tetragonal ordered MgSn$_{0.5}$Si$_{0.5}$N$_{2}$ (I$\bar{4}$2m) by PET-OMat-S (machine-learned potential) -> average volume per atom 12 Å³ per atom
C4H12Br4FeAs (F-43m) by rVV10 -> highest spin magnetic moment among all atomic sites 3.674 μ_B, ν$_{VRH}$ 0.279
TiFeGe (P63/mmc) by r²SCAN -> D$_{calc}$ 7.380 g/cm³, avg. NN distance r$_{NN}$ 2.484 Å, a-axis lattice constant 4.146 Å, cell parameter along the c axis 5.331 Å, ⟨d⟩ from the Ti site to its 14 NNs 2.729 Å
orthorhombic elemental chlorine (Cmce), under an applied pressure of 1.5 GPa by rev-vdW-DF2 -> theoretical energy band gap 2.0 eV
orthorhombic Mn$_{5}$Co$_{6}$Ga (Cmmm) by PBEsol+DMFT -> theoretical energy band gap 0.0 eV
Ag2ZnBr2I2 (P1) by PET-MAD-S 1.6 (machine-learned potential) -> enthalpy of formation -0.7 eV per atom
WMnFeZn (F-43m), on the lattice of WMnFeAl by PBEsol -> bulk modulus K 258 GPa
tetragonal AuAlSnSe$_{4}$ (I$\bar{4}$) by r²SCAN -> electron effective mass 0.14 m_0
rhombohedral GeCl$_{3}$ (R$\bar{3}$) by PBEsol0 (remark: doubtful: the result may owe much to the strain of another method's geometry) -> R(589 nm) 7.186 %, refractive index at 589 nm 1.732, refractive index at 193 nm 1.833, 193 nm extinction coefficient 0.200
Ni5B2 (Cmmm), spins ferromagnetic by LDA (remark: doubtful: it includes the strain energy of another functional's geometry) -> enthalpy of formation -0.1 eV per atom
PdTe2 (P-3m1), -3% biaxial strain in the (10-10) plane by PBEsol (remark: doubtful) -> strain energy 12.73 meV per atom
MgScAlTe4 (I-4), +1% uniaxial strain along [110], other dimensions held by HSE06 -> avg. NN distance r$_{NN}$ 2.684 Å, d$_{min}$(Sc–first shell) 2.801 Å, longest Sc–X distance (X = first-shell neighbor) 2.805 Å
3C-aluminium nitride, +1.5% shear deformation between [110] and [001] by DD-RSH-CAM -> theoretical direct gap E$_{g}$,dir 6.240 eV [measured: AlN (F-43m): smallest direct gap = 5.93 eV (film, spectroscopic ellipsometry)]
triclinic CH$_{3}$N$_{3}$O$_{2}$S (P$\bar{1}$), +2% uniaxial deformation along [001] by r2SCAN+rVV10 -> average volume per atom 11 Å³ per atom [measured: unstrained CH3N3O2S (P-1): volume = 11.45 Å³/atom (120 K, diffraction)]
Mg3Hg4Se2Te5 (R3m), +1.6% uniaxial strain along [0001] by r²SCAN -> average volume per atom 33 Å³ per atom
H2CdF4 (C2/m) by SCAN0 -> theoretical energy band gap 7.7 eV
monoclinic C$_{8}$H$_{4}$N$_{2}$ (P2$_{1}$/c) by HSE06+D3 -> a-axis lattice constant 3.918 Å, cell parameter along the b axis 6.960 Å, cell parameter along the c axis 11.88 Å, D$_{calc}$ 1.332 g/cm³, avg. NN distance r$_{NN}$ 1.147 Å, angle between the a and c axes of the conventional cell 99.40 degrees [measured: a = 3.868, b = 7.08, c = 12.127 Å (single crystal, 293 K, single-crystal diffraction, on the paper's own axes)]
orthorhombic ordered MgSe$_{0.1}$S$_{0.1}$Te$_{0.8}$ (C222) by GAM (remark: doubtful: it includes the strain energy of another functional's geometry) -> enthalpy of formation -0.5 eV per atom
Pd2Ge (P4/nmm) by WC -> near-Fermi-level density of states (DOS, window half-width ≈ 0.2 eV) 0.193 states/eV per atom
triclinic ordered Cu$_{2}$Si$_{0.5}$Ge$_{0.5}$S$_{3}$ (P1) by PBEsol -> enthalpy of formation -0.4 eV per atom
tetragonal Ti$_{4}$ZnRh (P4/nmm), +0.75% uniaxial deformation along [110] by PET-OMAD-S (machine-learned potential) -> strain energy 0.329 meV per atom, σ$_{uniaxial}$ (tensile > 0) 0.926 GPa
monoclinic RbCr$_{5}$S$_{8}$ (C2/m) by PBEsol -> magnetic moment 1.1 μB per atom
monoclinic CaSnAs$_{2}$O$_{8}$ (C2/m) by PBEsol -> G$_{H}$ 38.22 GPa, E$_{VRH}$ 94.22 GPa, ν$_{VRH}$ 0.233, longitudinal sound speed in the polycrystalline material 4.977 km s⁻¹, transverse sound velocity v$_{t}$ of the polycrystalline aggregate 2.938 km s⁻¹
Nb5CuAl4 (P4/mmm), +1.6% biaxial strain in the (110) plane by HSE06 -> theoretical energy band gap 0.0 eV